Calculated properties

1. CdMg2O4Zn in Pm: PBE0@PBE theoretical lowest direct bandgap 3.509 eV
2. xenotime yttrium phosphate, constrained to the LuPO4 lattice: HSE06@PBE theoretical VBM–CBM gap 8.2 eV; vs observed: unstrained YPO4 (I41/amd): optical gap 8.55 eV (powder, 7 K, exciton peak in VUV luminescence excitation spectrum)